Computed values

ordered ScTa$_{0.5}$Nb$_{0.5}$O$_4$ (space group C2); MACE-MPA-0 (machine-learned potential); K$_0$: 153 GPa
cubic ScPb2TaO6 (space group Fm-3m); r2SCAN; energy difference ΔE with respect to the P4/mmm phase: -27.72 meV per atom
HfTa$_2$C$_2$Si (space group P3m1), shear strain of +3% between the [0001] and [1$\bar{1}$00] directions; PBE; mean nearest-neighbour (NN) spacing: 2.286 angstrom; minimum first-shell coordination distance d$_{min}$ of Si: 2.657 angstrom; distance from silicon to the furthest atom in its first coordination sphere: 2.894 angstrom
Hf2TiVO8 (space group C2/m), -2.4% biaxial strain in the (001) plane; PBEsol; magnetic moment per atom: 0.08 Bohr magnetons per atom
RuIr$_5$ (space group C2/m), uniaxially strained by -2.4% along [001]; optB88-vdW; density of states within about 0.2 eV of the Fermi energy: 0.851 states/eV per atom
Hg3Cd3SeTe5 (space group P3m1); r2SCAN (remark: doubtful: the gap is so narrow that the bands may be inverted); m$_h$* (harmonic average over directions): 0.068 m0
In$_2$AlSb$_3$ (space group P3m1); GW (G0W0@PBE); calculated VBM–CBM gap: 0.75 eV
SrMgS$_2$ (space group R$\bar{3}$m); revPBE; m$_h$* (harmonic average over directions): 0.490 m0
CsCu$_4$Se$_3$ (space group P4/mmm); r2SCAN; density of states within about 0.2 eV of the Fermi energy: 0.448 states/eV per atom
TiNiSi$_2$ (space group P4/mmm), (001)-plane biaxial strain: +1.5%; r2SCAN; density of states within about 0.2 eV of the Fermi energy: 0.443 states/eV per atom; energy difference ΔE with respect to the unstrained lattice: 4.880 meV per atom; half-trace of the in-plane stress tensor (compression negative): 4.131 GPa
Ga6BSi2 (space group P-62m); PBE; calculated VBM–CBM gap: 0.00 eV
GaN (space group P6$_3$/mmc); TASK; calculated VBM–CBM gap: 2.17 eV; vs expt.: GaN (wurtzite, P63mc): band gap = 3.42 eV (300 K)
ScYAl$_2$O$_6$ (space group P$\bar{3}$m1); PBEsol; effective mass of electrons: 0.42 m0
InAl$_2$N$_3$ (space group Cmc2$_1$), uniaxially strained by +1.5% along [001]; PBEsol; effective mass of electrons: 0.22 m0
ordered Ge$_{0.25}$Si$_{0.75}$ (space group P3m1), uniaxial ε_[0001] = +1.6%, ε$_⊥$ = 0; MACE-MPA-0 (machine-learned potential) (remark: without LO-TO splitting); highest-frequency Γ mode without LO–TO splitting: 394 cm-1; vs expt.: Ge0.25Si0.75 (diamond-type random alloy, Fd-3m): highest zone-centre phonon = 502 cm⁻¹ (film, 300 K, Raman scattering)
SnZnTe$_2$ (space group I4/mcm); PET-OMAD-S (machine-learned potential) (remark: without LO-TO splitting); highest-frequency Γ mode without LO–TO splitting: 128 cm-1
SnCd2SeTe2 (space group Imm2); SevenNet-0 (machine-learned potential); K$_0$: 44 GPa
MnSnO$_3$ (space group R3c); r2SCAN; magnetic moment per atom: 0.00 Bohr magnetons per atom
LiAgB2Si2 (space group P-3m1), at 3 GPa; PBE; a-axis lattice constant: 3.410 angstrom; c-axis length: 7.775 angstrom; density: 4.085 g/cm^3; mean nearest-neighbour (NN) spacing: 2.225 angstrom
trigonal Se, (10$\bar{1}$0)-plane biaxial strain: -1.6%; PBE+D3(BJ) (remark: doubtful: the result may have an error that comes from the set-up or the analysis); mean nearest-neighbour (NN) spacing: 2.437 angstrom
ordered Ge$_{0.125}$Si$_{0.875}$ (space group Pmm2), pressurized to 4 GPa; GFN1-xTB (tight binding) (remark: without LO-TO splitting); highest-frequency Γ mode without LO–TO splitting: 476 cm-1
rock salt ZrN, (001) biaxial strain, ε$_∥$ = +3%, ε$_⊥$ = 0; PBEsol; mean nearest-neighbour (NN) spacing: 2.277 angstrom; minimum first-shell coordination distance d$_{min}$ of Zr: 2.277 angstrom; distance from zirconium to the furthest atom in its first coordination sphere: 2.346 angstrom
orthorhombic KBiF4 (space group Cmmm, No. 65); SevenNet-l3i5 (machine-learned potential); modulus of rigidity (Hill average): 10.72 GPa; Hill-averaged Young's modulus: 28.38 GPa
1T-HfS$_2$, (0001)-plane biaxial strain: -3.6%; revPBE; calculated VBM–CBM gap: 0.43 eV; vs expt.: unstrained HfS2 (P-3m1): band gap = 1.9 eV
CsNa$_2$CoF$_5$ (space group P4/mbm); r2SCAN; maximum spin magnetic moment on a single atom: 2.700 μ_B
hcp Al, shear strain of +4.5% between the [1$\bar{1}$00] and [11$\bar{2}$0] directions; LDA; τ$_{shear}$: 1.714 GPa
InGaCuO4 (space group R3m); revPBE; magnetic moment per atom: 0.00 Bohr magnetons per atom
GeSi$_5$ (space group P3m1), (0001) biaxial strain, ε$_∥$ = +2.25%, ε$_⊥$ = 0; GFN1-xTB (tight binding) (remark: without LO-TO splitting); highest-frequency Γ mode without LO–TO splitting: 404 cm-1
TiVC2 (space group R-3m); r2SCAN; enthalpy of formation: -0.83 eV/atom
TiTaAl2 (space group P3m1); PET-MAD-S 1.6 (machine-learned potential); V/N: 16.8 Å³/atom
HfTaTi$_2$O$_8$ (space group Pmmm), (001)-plane biaxial strain: +0.5%; r2SCAN; distance from titanium to the furthest atom in its first coordination sphere: 2.055 angstrom; strain component in the direction normal to (001): -0.205 %
CuPt-type In$_{0.5}$Ga$_{0.5}$P; AM05; frequency of the lowest Γ-point optical mode (negative values denote imaginary frequencies): 64.27 cm-1